Calculated properties

(11-20)-oriented rhombohedral CdBe4S3Se2 surface (space group R3m, rhombohedral), 5.4 Å thick film by r²SCAN → calculated lowest direct band-gap energy E_dir 2.933 eV
CdZnSeTe (space group P3m1) by PBE0 → calculated largest spacing between adjacent energy levels near the Fermi level 1.602 eV, calculated HOMO-LUMO gap 1.602 eV
(10-10)-oriented trigonal AgPd2AuSn2 surface (space group P-3m1, trigonal), 8.0 Å thick film by GGA-PBEsol (remark: doubtful: the cells may differ in a second way, such as a distortion that only some of them made, so their differences needn't come from the stated change) → E_vac − EF 4.61 eV
orthorhombic ordered PdGe0.5Si0.5 (space group Pmn21, orthorhombic) by GGA-PBE → a 3.471 Å, lattice parameter b 5.817 Å, lattice constant c 6.273 Å, D_calc 8.221 g/cm³, mean nearest-neighbor separation 2.498 Å, shortest interatomic distance 2.454 Å
zinc-blende CdS (space group F-43m, cubic), neutral sulfur vacancy, 32-atom supercell, S-rich conditions by GGA-PBEsol → E_f 2.83 eV
hexagonal Ca3Ag3AsP2 (space group P-62m, hexagonal) by AM05 → E_form -0.79 eV/atom
monoclinic Mg5CdO6 (space group C2/m, monoclinic) by PBE+D3 → calculated largest spacing between adjacent energy levels near the Fermi level 2.838 eV, calculated HOMO-LUMO gap 2.838 eV
(11-20)-oriented trigonal Cd2Hg2S3Se surface (space group P3m1, trigonal), 6.4 Å thick film by GGA-PBE → IP 5.90 eV
RuRh3 (space group Pm-3m) by LDA (VWN) → DOS within ~0.4 eV of EF 1.222 states/eV per atom
monoclinic ordered SnSe0.375S0.625 (space group Cm, monoclinic) by rev-vdW-DF2 → mean nearest-neighbour (NN) distance of sulfur for a coordination number of 3 2.687 Å, mean nearest-neighbour (NN) distance of selenium for a coordination number of 3 2.805 Å
(110)-oriented zinc-blende AlAs surface (space group F-43m, cubic), 12.2 Å thick film by HSE06@PBE → E_vac − E_CBM 4.03 eV [experiment: AlAs (F-43m): electron affinity 3.5 eV (approximate value)]
monoclinic Te (space group C2, monoclinic) by PET-OMAD-S+D3(BJ) (machine-learned potential) (remark: doubtful) → mean atomic volume 29.7 Å^3/atom [experiment: Te (P3121): volume 33.99 Å³/atom (diffraction)]
trigonal Zn3SSeTe (space group P3m1, trigonal) by Stillinger-Weber (force field) → mean atomic volume 23.9 Å^3/atom
GeBiSbTe4 (space group R3m), neutral Ge interstitial, 28-atom cell by rev-vdW-DF2 → maximum atomic displacement in the host lattice 0.375 Å
zinc-blende ZnTe by BLYP+U → calculated lowest direct band-gap energy E_dir 1.611 eV [experiment: band gap 2.26 eV]
Hf2SSe3 (space group Pm) by r2SCAN+rVV10 → hole eff. mass (directional harmonic avg.) 0.290 m₀
SrCdF4 (space group R-3m) by PET-MAD-S 1.6 (machine-learned potential) → mean atomic volume 14.5 Å^3/atom
10H-PbI2, 2D sheet, layer number N = 1 by PET-OMat-S+D3(BJ) (machine-learned potential) → E_form -0.87 eV/atom
trigonal InGaSeTe (space group P3m1, trigonal) by LDA (remark: doubtful) → elastic stiffness constant C44 10.65 GPa, Poisson's ratio (Voigt–Reuss–Hill average) 0.263
Ag3LiS2 (space group Ibam) by GGA-PBE → E_form -0.41 eV/atom
monoclinic In2AlAs3 (space group Pm, monoclinic) by r²SCAN → E_form -0.46 eV/atom
orthorhombic ordered AlAs0.5P0.5 (space group Pmc21, orthorhombic) by GFN1-xTB (tight binding) → mean atomic volume 21.4 Å^3/atom
CaCuP (space group P63/mmc), (11-20) surface, 8.0 Å film by optB86b-vdW → IP 3.81 eV
fluorite-type CoSi2, neutral cobalt vacancy, supercell size: 24 atoms by GGA-PBE → DOS within ~0.4 eV of EF 0.354 states/eV per atom
rhombohedral ordered Hf0.2Ti0.8N (space group R-3m, rhombohedral), neutral nitrogen vacancy (site 2 of 3), supercell size: 40 atoms by r²SCAN → average outward relaxation of the first-neighbor shell around the defect 0.067 Å, maximum atomic displacement in the host lattice 0.069 Å
trigonal ordered Ga0.625Al0.375Se (space group P3m1, trigonal), neutral aluminum vacancy (site 1 of 3), supercell size: 48 atoms by PBE+D3(BJ) → average outward relaxation of the first-neighbor shell around the defect -0.303 Å, maximum atomic displacement in the host lattice 1.328 Å
(11-20)-oriented 2H-Ge surface, 8.0 Å film with H-terminated surfaces by GGA-PBEsol → γ (relative to bulk and molecular H2) 0.366 J m-2
rhombohedral PbSnSSe (space group R3m, rhombohedral), indium substitutional on tin, 1/7 substitution by GGA-PBE (remark: doubtful) → ΔE_sub 0.13 eV
CaHfIrZn (space group F-43m), neutral Zn-on-Hf antisite, 32-atom cell, from the pure elements by GGA-PBEsol → E_f 0.77 eV
hexagonal Ca3Ag3PSb2 (space group P-6, hexagonal) by AM05 (remark: doubtful: it includes the strain energy of another functional's geometry) → E_form -0.72 eV/atom
InAlN2 (space group P3m1), (11-20) surface, 9.9 Å film by PBE+D3 → E_vac − E_CBM 4.01 eV
tetragonal CoNi4Al5 (space group P4/m, tetragonal) by MACE-MPA-0 (machine-learned potential) → E_form -0.65 eV/atom